First-principles data

At the DFT-HSE06 level, ordered Sr2AlTa0.5Nb0.5O6 in P4/mmm, No. 123 shows a ρ of 6.15 g cm⁻³ and a ΔE vs. competing phases of 0 meV per atom.
According to a learned potential, Reuss's bound at 300 K, on a structure that the potential relaxed and DFT didn't, MnAl2Te4 in I-4, No. 82 has a MLIP-predicted bulk modulus (Reuss average) at 300 K of 32.6 GPa.
At the DFT-r2SCAN level, CaIrSi in Pnma shows a magnetic moment per atom of 0.0 μ_B/atom.
According to DFT-r2SCAN, CaNiCo2O6 in C2/m, No. 12 has a ΔEf of -1.7 eV atom⁻¹.
At the DFT-r2SCAN level, TaNbO3F3 in R3m, No. 160 shows a maximum local moment m_max of 0.23 Bohr magnetons, a magnetisation μ0M of 0.00 T, a spin polarization ratio at the Fermi energy (absolute value) of 0.00 % and a magnetic energy difference ΔE = E_other − EFM (lowest-energy other order) of -22.2 meV per magnetic atom.
At the Boltzmann equation in r²SCAN level, Be5O4F2 in Amm2, No. 38 (temperature: 300) shows a r2SCAN direction-averaged lattice thermal conductivity κL at 300 K of 40.0 W m-1 K-1, a κ_lat along the lowest-conductivity axis (T = 300 K, BTE, r²SCAN) of 26.17 W m-1 K-1, a κL anisotropy (max/min) at 300 K from the r²SCAN phonon BTE of 2.31, a r2SCAN BTE mode-averaged phonon linewidth normalized by frequency at 300 K of 0.87 % and a coherence fraction κC/(κP + κC) at 300 K from r2SCAN BTE calculations of 0.97 %.
According to DFT-PBEsol, TaNi4H4 in I4/m, No. 87 has a volume per atom of 7 A^3/atom.
According to r²SCAN+U, LiBa4CrRe2O12 in R-3m, No. 166 has a K0 of 128 GPa.
According to r²SCAN+rVV10, Cs2MgSn in P63/mmc, No. 194 has a ΔEf of -0.2 eV atom⁻¹.
At the Boltzmann equation in the hybrid HSE06 level, KFeS2 in P21/c (temperature: 300) (remark: without scattering by spins) shows an average lattice thermal conductivity at 300 K (HSE06) of 0.65 W m-1 K-1, a phonon thermal conductivity κph in the direction where it is lowest, from the Boltzmann equation with HSE06 at 300 K of 0.44 W m-1 K-1 and a HSE06 Boltzmann-transport lattice thermal conductivity anisotropy (highest/lowest direction) at 300 K of 1.93.
At the DFT-r2SCAN level, CoRu3Sb9Te3 in R-3 shows a ρ of 7.68 g cm⁻³, a ΔE vs. competing phases of 12 meV per atom and an atomization energy per atom of 3.59 eV atom⁻¹.
At the r²SCAN+rVV10 level, Y4Te3I in Cmmm, No. 65 shows a ΔEf of -1.3 eV atom⁻¹.
According to isotropic Eliashberg theory in r²SCAN, Ga3S4 in P-3m1, No. 164 (spin-orbit: if heavy) has an isotropic Eliashberg Tc of 6.8 K.
At the r²SCAN+rVV10 level, a (11-21) slab of MoTc in P-3m1, No. 164 shows an E_vac − EF of 4.3 eV.
According to DFT-HSE06, MgAl2SiAs4 in I-4, No. 82 has a calculated energy band gap of 1.8 eV.
At the r²SCAN+U level, SrCu10O6 in C2, No. 5 shows a lattice thermal conductivity along the a axis at 300 K from the Boltzmann transport equation with r2SCAN+U of 1.00 W m-1 K-1, a b-axis κL at 300 K from the phonon BTE with r2SCAN+U of 1.20 W m-1 K-1, a κL along c at 300 K (r2SCAN+U, phonon BTE) of 0.92 W m-1 K-1, a largest principal value of the r2SCAN+U BTE lattice thermal conductivity tensor at 300 K of 1.20 W m-1 K-1, a r2SCAN+U BTE phonon MFP at 50% thermal conductivity accumulation at 300 K of 10.8 nm and an orientation-averaged κph at 300 K with all elements monoisotopic (Boltzmann transport, r2SCAN with a Hubbard U correction) of 1.04 W m-1 K-1.
According to r²SCAN+D4, Li13I17 in Fmm2, No. 42 has a magnetic moment per atom of 0.0 μ_B/atom.
At the DFT-r2SCAN level, Sr3CaAl2Ir2SbAsO6 in P4mm, No. 99 shows a volume per atom of 15 A^3/atom.
According to DFT-HSE06, InGeSe in R-3m has a calculated min. direct gap of 0.75 eV and a calculated Eg^SOC of 0.72 eV.
At the DFT-HSE06 level, Cs2NiSe16 in P-4b2, No. 117 shows a calculated min. direct gap of 1.70 eV.
According to DFT-HSE06, AlGeAs in P3m1 (temperature: 300) has a lattice thermal cond. κ_latt ∥ c (T = 300 K, HSE06, Boltzmann eq.) of 37.19 W m-1 K-1.
At the DFT-r2SCAN level, ScNbB4 in Immm, No. 71 shows a calculated energy band gap of 0.0 eV.
According to DFT-HSE06, CaW6O12 in R-3, No. 148 has a calculated min. direct gap of 2.23 eV.
According to r²SCAN+rVV10, ScGeS3 in P-31m has a shear modulus of 20 GPa and a tensile modulus of 50 GPa.
At the DFT-r2SCAN level, CrOs3B8 in P63/mmc, No. 194 shows a resistivity ρ at 300 K of 9 μΩ·cm.
At the r²SCAN, with HSE06's ε∞ level, Gd2W3O12 in P213, No. 198 shows a static εr of 6.
According to Boltzmann equation in PET-MAD, on a structure that the potential relaxed and DFT didn't, TiGeO4 in I-4m2, No. 119 (temperature: 300, grain: 20) has an average lattice thermal conductivity at 300 K for a grain size of 20 nm (BTE, machine-learning potential) of 7.47 W m-1 K-1.
At the Eliashberg theory (on r²SCAN's linear response, with PBEsol's spin-orbit correction) level, Sc4Pt3AuHg4 in P4mm, No. 99 (spin-orbit: if heavy) shows an isotropic Eliashberg Tc (r2SCAN, SOC-corrected where applicable) of 0.0 K, an anisotropic Eliashberg Tc (r2SCAN, with any spin-orbit correction) of 0.0 K, an EPC constant λ (r2SCAN, SOC-corrected where applicable) of 0.34, an Allen-Dynes logarithmic average frequency ωln (r2SCAN, any SOC correction included) of 8.6 meV, a γ (r2SCAN, with SOC correction if any) of 10.42 mJ/(mol K²) and an electron–phonon coupling constant times mean square phonon energy of 56 meV².
At the DFT-r2SCAN level, Ca3HgO4 in R-3 shows a K0 of 119 GPa.
At the DFT-HSE06 level, fayalite (Fe2SiO4) (temperature: 300) (remark: without scattering by spins, k-mesh untested) shows a largest principal value of the lattice thermal conductivity tensor at 300 K (HSE06, phonon BTE) of 4.59 W m-1 K-1, an orientation-averaged phonon thermal conductivity at 300 K excluding phonon-isotope scattering (BTE with the HSE06 hybrid functional) of 3.68 W m-1 K-1, a BTE-calculated a-axis lattice thermal conductivity κL at T = 300 K at the HSE06 level of 4.49 W m-1 K-1, a phononic thermal conductivity κph parallel to the crystallographic b axis at 300 K from the BTE at the HSE06 level of 1.89 W m-1 K-1 and a lattice thermal cond. κ_latt ∥ c (T = 300 K, HSE06, Boltzmann eq.) of 4.59 W m-1 K-1. Experiment gives it a thermal conductivity of 3 W/(m K) (polycrystal, 94% dense, 295 K, quoted from Takeda et al.) and a thermal conductivity of 3.16 W/(m K) (fayalite, 293 K).
At the r²SCAN+rVV10 level, CdBi3 in Pm-3m shows a shear modulus of 7 GPa and a tensile modulus of 20 GPa.
At the r²SCAN with independent particles and HSE06's gap, where absorption reaches 1 per μm level, Cu2CdSiSeS3 in Cm shows a photon energy at α = 1 × 10⁴ cm⁻¹ of 2.22 eV.